First-principles data

Bi3Sb3Se4S2 [P3m1], at 3 GPa | LDA | density of states within about 0.4 eV of the Fermi level: 0.159 states/eV per atom
MoPt2Si3 [Pmc21], -0.75% uniaxial strain along [001] | PBE | density of states within about 0.4 eV of the Fermi level: 0.222 states/eV per atom | energy relative to the unstrained cell: 0.750 meV/atom | uniaxial stress, positive in tension: -2.188 GPa
Li2Pd3SeO8 [R-3m] | PBE+rVV10L | density of states within about 0.4 eV of the Fermi level: 0.472 states/eV per atom
TiTaAl2 [C2/m], +0.75% uniaxial strain along [010] | r2SCAN | density of states within about 0.4 eV of the Fermi level: 0.569 states/eV per atom
VTaGe4 [Pmc21], +2% uniaxial strain along [001] | rSCAN | density of states within about 0.4 eV of the Fermi level: 0.534 states/eV per atom
W2MoReS8 [Pmm2] | PBE+D3(BJ) | density of states within about 0.4 eV of the Fermi level: 0.231 states/eV per atom | shear modulus (Hill average): 43.82 GPa | Young's modulus (Hill average): 105.2 GPa
Ca3Cu2O4Cl2 [I4/mmm], -1.2% uniaxial strain along [001] | r²SCAN+D3(BJ)-ATM | density of states within about 0.4 eV of the Fermi level: 0.138 states/eV per atom
ZrTiNb4N6 [C2], at 3 GPa | SCAN | density of states within about 0.4 eV of the Fermi level: 0.351 states/eV per atom
Ta3Ni2Si [Fd-3m], at 7.5 GPa | PBE (remark: doubtful: the average over energy may be far from the value at the Fermi level itself, and can even change the other way) | density of states within about 0.4 eV of the Fermi level: 0.828 states/eV per atom
Pd2Se3S [P21], +1% uniaxial strain along [010], other dimensions held | rev-vdW-DF2 (remark: doubtful) | density of states within about 0.4 eV of the Fermi level: 0.231 states/eV per atom
Cu7AuIn4 [P2/m], on the lattice of Ni7AuIn4 | r2SCAN | density of states within about 0.4 eV of the Fermi level: 0.208 states/eV per atom
Fe3O4 [F-43m] | WC | density of states within about 0.4 eV of the Fermi level: 0.673 states/eV per atom | spin polarisation near the Fermi level: -41.50 % | largest spin moment on one atom: 3.454 μB [experimental value: Fe3O4 (Fd-3m): ordered moment = 3.6 μB (single crystal, for Fe, 298 K, B (octahedral) site, possibly 1.2% Ti, room temperature uncertain)]
WMo5N6 [C2/m], +1.12% shear strain between [100] and [001] | WC | density of states within about 0.4 eV of the Fermi level: 0.484 states/eV per atom
WNb2ReS8 [P-6m2] | GFN1-xTB (tight binding) | density of states within about 0.4 eV of the Fermi level: 0.654 states/eV per atom
TaMoN2 [C2/m] | PBE | density of states within about 0.4 eV of the Fermi level: 0.381 states/eV per atom
TiNbN2 [C2/m], +0.8% uniaxial strain along [100] | LDA | density of states within about 0.4 eV of the Fermi level: 0.422 states/eV per atom | energy relative to the unstrained cell: 0.750 meV/atom | uniaxial stress, positive in tension: 3.240 GPa
Au5Cu3Sn8 [C2/m], +0.75% biaxial strain in the (001) plane | PBE | density of states within about 0.4 eV of the Fermi level: 0.370 states/eV per atom | energy relative to the unstrained cell: 0.805 meV/atom | mean in-plane stress, positive in tension: 0.735 GPa
HfW3Mo2N6 [C2/m] | SCAN | density of states within about 0.4 eV of the Fermi level: 0.355 states/eV per atom
TiTaNb5N7 [I4mm], +2.4% shear strain between [001] and [100] | r2SCAN | density of states within about 0.4 eV of the Fermi level: 0.430 states/eV per atom
NiFe [Pmmm] | PBEsol | density of states within about 0.4 eV of the Fermi level: 0.797 states/eV per atom | spin polarisation near the Fermi level: -25.19 % | largest spin moment on one atom: 2.541 μB | energy relative to the Pmmn order: -53.63 meV/atom [experimental value: Fe0.5Ni0.5 (alloy, Fm-3m): ordered moment = 2.6 μB (for Fe, neutron diffraction and magnetometry)]
Hf6NbC4N3 [R3m] | r2SCAN | density of states within about 0.4 eV of the Fermi level: 0.201 states/eV per atom
KFe2Se3 [Cmcm] | PBEsol | density of states within about 0.4 eV of the Fermi level: 0.738 states/eV per atom | spin polarisation near the Fermi level: 19.56 % | largest spin moment on one atom: 2.445 μB [experimental value: ordered moment = 2.1 μB (for Fe, 5 K, neutron powder diffraction)]
InCuO [Aem2], -3% uniaxial strain along [100] | PBE | density of states within about 0.4 eV of the Fermi level: 0.191 states/eV per atom | energy relative to the unstrained cell: 0.724 meV/atom | uniaxial stress, positive in tension: -0.409 GPa
SnSi7C4Ge4 [P3m1], -1.6% biaxial strain in the (0001) plane | PBEsol | density of states within about 0.4 eV of the Fermi level: 0.184 states/eV per atom | energy relative to the unstrained cell: 4.342 meV/atom | mean in-plane stress, positive in tension: -2.506 GPa